When PrRu3C2 (#191) is calculated with PET-OMat-S (machine-learned potential), the bulk modulus B0 is 240 GPa.
When CdV2O6 (#225) is calculated with r2SCAN (remark: doubtful: the gap is so narrow that the bands may be inverted), the mh* (harmonic average over directions) is 1.656 mₑ.
When Cs2AuTlI6 (#123) (at 4 gigapascals) is calculated with LDA (remark: doubtful), the electronic DOS in a window of about ±0.2 eV centered on the Fermi energy is 0.193 states/eV per atom.
When Ba8Sb4OH2 (I4/mmm) (+2.4% biaxial strain in the (001) plane) is calculated with PBEsol, the electron band mass is 0.18 mₑ.
When VSn2S3Se3 (P3m1) (-3% biaxial strain in the (0001) plane) is calculated with PBE+D3(BJ), the electronic DOS in a window of about ±0.2 eV centered on the Fermi energy is 0.198 states/eV per atom, the spin polarization ratio near the Fermi energy is 50.70 %, the highest spin moment of any atom is 1.128 μB, the strain energy is 18.46 meV atom⁻¹ and the mean in-plane stress (negative in compression) is -4.659 GPa.
We ran revTPSS on Ti2MoVSi4 (Pmmm) and found that its electronic DOS in a window of about ±0.2 eV centered on the Fermi energy is 0.625 states/eV per atom.
We ran PBEsol on HfTiO4 (#12) and found that its lattice parameter a is 10.75 Å, its b is 3.878 Å, its c is 7.740 Å, its density is 6.408 g/cc, its average nearest-neighbor distance ⟨dNN⟩ is 1.960 Å and its lattice parameter β (conventional cell) is 111.2 degrees. When HfTiO4 (Pbcn) is measured, the density is 7.21 g/cm³.
When WMo6 (#69) is calculated with PBE, the electronic DOS in a window of about ±0.2 eV centered on the Fermi energy is 0.559 states/eV per atom.
When rock-salt ZnO (Fm-3m) is calculated with LDA, the theoretical direct gap Eg,dir is 2.578 eV. As measured, ZnO (P63mc) has a band gap of 3.37 eV (powder, 10 K, photoluminescence).
We ran HSE06@PBE on In3P2As (Pmm2) and found that its theoretical Eg is 0.9 eV.
When NbCoPb (F-43m) (+1.5% biaxial strain in the (110) plane) is calculated with PBEsol, the lowest zone-centre optic mode frequency (negative when imaginary) is 169.8 cm^-1.
When Rb2BrI (P4/mmm) is calculated with PBEsol, the average volume per atom is 45 Å^3/atom.
We ran PBEsol on Hf2ZrTiN4 (#8) and found that its electronic DOS in a window of about ±0.2 eV centered on the Fermi energy is 0.379 states/eV per atom.
We ran PBE0@PBE on CdHgS2 (#115) (+1% [110] uniaxial strain) and found that its theoretical direct gap Eg,dir is 1.851 eV.
When CsScCl4 (#137) (ε_biax = +2% in the (001) plane, all other strains zero) is calculated with PET-MAD-S 1.6 (machine-learned potential), the strain energy is 1.662 meV atom⁻¹ and the mean in-plane stress (negative in compression) is 0.318 GPa.
We ran PBE on Sr2RuNbO6 (#123) (+2% [110] uniaxial strain) and found that its theoretical Eg is 0.0 eV.
We ran vdW-DF-cx on ZnGeN2 (#187) (remark: doubtful) and found that its electronic DOS in a window of about ±0.2 eV centered on the Fermi energy is 0.339 states/eV per atom.
We ran PBEsol on TiTa2NbCo8 (#160) (+0.8% [0001] uniaxial strain) and found that its electronic DOS in a window of about ±0.4 eV centered on the Fermi energy is 1.419 states/eV per atom, its spin polarization ratio near the Fermi energy is -6.95 %, its highest spin moment of any atom is 0.237 μB, its strain energy is 0.871 meV atom⁻¹ and its uniaxial stress (tension positive) is 3.002 GPa.
When SnSiO4 (#9) is calculated with HSE06@PBE, the theoretical Eg is 4.5 eV.
We ran PBE on Ti2Sn (#194) (ε_biax = -0.5% in the (0001) plane) (remark: doubtful) and found that its electronic DOS in a window of about ±0.2 eV centered on the Fermi energy is 0.592 states/eV per atom.
We ran EAM (force field) on FeCoPt (#44) and found that its bulk modulus B0 is 194 GPa.
We ran rev-vdW-DF2 on TaSn2ReS8 (#10) and found that its electronic DOS in a window of about ±0.4 eV centered on the Fermi energy is 0.519 states/eV per atom.
When BaSrTi2O6 (#123) (-1.5% [001] uniaxial strain) is calculated with PET-OMat-S (machine-learned potential), the strain energy is 2.250 meV atom⁻¹ and the uniaxial stress (tension positive) is -3.849 GPa.
We ran PET-MAD-S 1.6+D3(BJ) (machine-learned potential) on InAlPAs (#25) (ε_biax = -1.2% in the (001) plane) and found that its strain energy is 2.065 meV atom⁻¹ and its mean in-plane stress (negative in compression) is -1.172 GPa.